Computed values

* Ca6N2BiSb in Fm-3m: PBE volume 23.5 Å³/atom
* Si2GeC in #24: SCAN volume 15.3 Å³/atom
* Si: PBE volume 20.4 Å³/atom [observed: volume = 20.02 Å³/atom (diffraction)]
* Zr2SrBaO6 in #25: PBEsol volume 14.4 Å³/atom
* VHfTa2Ti4Si8 in #65: PET-OMat-S (machine-learned potential) volume 15.2 Å³/atom
* ordered Hf0.5Zr0.5Si in #11: PBE volume 17.5 Å³/atom
* SrCaZn4P4 in C2/m: PBEsol volume 19.2 Å³/atom
* Cr2W2PN3 in #156: PET-OMat-S (machine-learned potential) volume 10.3 Å³/atom
* NbBiLi2O6 in #148: LDA volume 10.9 Å³/atom
* WMoS2Se2 in Cm: LDA volume 18.3 Å³/atom
* AlGa5PN2As3 in #6: PBEsol volume 18.0 Å³/atom
* P2Se3 in #12: PBE+D3(BJ) volume 21.0 Å³/atom
* NiPtSi2 in #31: PET-OMat-S (machine-learned potential) volume 13.8 Å³/atom
* Hf3N4 in I-43d: PET-OMat-S (machine-learned potential) volume 15.5 Å³/atom
* Ta2LiNaO6 in #146: LDA volume 10.9 Å³/atom
* anti-CdI2-type Ti2O: PET-OMat-S (machine-learned potential) volume 12.3 Å³/atom